{"compound": "NaLiAs2Se4", "space_group": "Cm", "system": "+2% uniaxial strain along [010]", "method": "PBEsol", "m_e* [m_e]": 0.14}
{"compound": "barium calcium hafnium oxide (Ba2CaHf3O9)", "space_group": "Cmmm", "method": "LDA", "m_e* [m_e]": 0.46}
{"compound": "CsBa2AsCl2", "space_group": "P-6m2", "method": "revTPSS", "m_e* [m_e]": 0.36}
{"compound": "gamma-copper(I) iodide", "space_group": "F-43m", "system": "(111) biaxial strain, ε = -2.25%", "method": "GFN1-xTB (tight binding)", "m_e* [m_e]": 0.16, "experiment": "unstrained CuI (F-43m): electron mass = 0.3 m_e (quoted handbook value)"}
{"compound": "Hf2ZrGeO8", "space_group": "P2/m", "system": "(001) biaxial strain, ε = -1%", "method": "r2SCAN", "m_e* [m_e]": 0.57}
{"compound": "gallium indium nitride (Ga5InN6)", "space_group": "P3m1", "system": "(0001) biaxial strain, ε = +1%", "method": "r2SCAN", "m_e* [m_e]": 0.15}
{"compound": "YLiOSe", "space_group": "P3m1", "method": "r2SCAN", "m_e* [m_e]": 0.82}
{"compound": "Y5InN6", "space_group": "C2/m", "method": "LDA", "m_e* [m_e]": 0.24}
{"compound": "ordered WS0.75Se1.25", "space_group": "P3m1", "system": "(0001) biaxial strain, ε = -2%", "method": "LDA", "m_e* [m_e]": 0.43}
{"compound": "Mg2ZnSSe2", "space_group": "I-4m2", "method": "r2SCAN", "m_e* [m_e]": 0.21}
{"compound": "indium gallium aluminum phosphide (In3Ga2AlP6)", "space_group": "P3m1", "method": "PBE", "m_e* [m_e]": 0.18}
{"compound": "Al3P2As", "space_group": "P3m1", "method": "PBEsol", "m_e* [m_e]": 0.32}
{"compound": "yttrium aluminum oxide (YAl3O6)", "space_group": "R3", "method": "r2SCAN", "m_e* [m_e]": 0.47}
{"compound": "ordered Si1.5Ge1.5N4", "space_group": "Pm", "system": "(001) biaxial strain, ε = +0.5%", "method": "LDA", "m_e* [m_e]": 0.43}
{"compound": "yttrium indium aluminum nitride (YIn2AlN4)", "space_group": "I-4m2", "method": "r2SCAN", "m_e* [m_e]": 0.12}
{"compound": "ordered Zn0.5Cd0.5Ga0.5Al1.5O4", "space_group": "R3m", "system": "(0001) biaxial strain, ε = +1.5%", "method": "r2SCAN", "m_e* [m_e]": 0.31}
{"compound": "BaCdOSe", "space_group": "Pm", "method": "PBE", "m_e* [m_e]": 0.25}
{"compound": "Na2OsO4", "space_group": "P-62m", "system": "-2.4% biaxial strain in the (0001) plane", "method": "PBE", "remark": "doubtful: the gap is so narrow that the bands may be inverted", "m_e* [m_e]": 8.55}
{"compound": "Ge2SnN4", "space_group": "R3m", "method": "PBEsol", "m_e* [m_e]": 0.12}
{"compound": "AlBP2", "space_group": "P3m1", "system": "(0001) biaxial strain, ε = +2%", "method": "PBEsol", "m_e* [m_e]": 0.40}
{"compound": "tantalum vanadium oxide (Ta3VO10)", "space_group": "Pm", "system": "(001) biaxial strain, ε = +0.8%", "method": "PBE", "remark": "doubtful", "m_e* [m_e]": 2.86}
{"compound": "rubidium copper titanium nitride (RbCuTiN2)", "space_group": "P-4m2", "system": "-1.5% axial strain in the [100] direction", "method": "PBE", "m_e* [m_e]": 0.42}
{"compound": "Na5InSe2S2", "space_group": "P21", "system": "+0.5% uniaxial strain along [001]", "method": "PBEsol", "m_e* [m_e]": 0.23}
{"compound": "ZrSiC2", "space_group": "P6_3mc", "method": "PBE", "m_e* [m_e]": 0.23}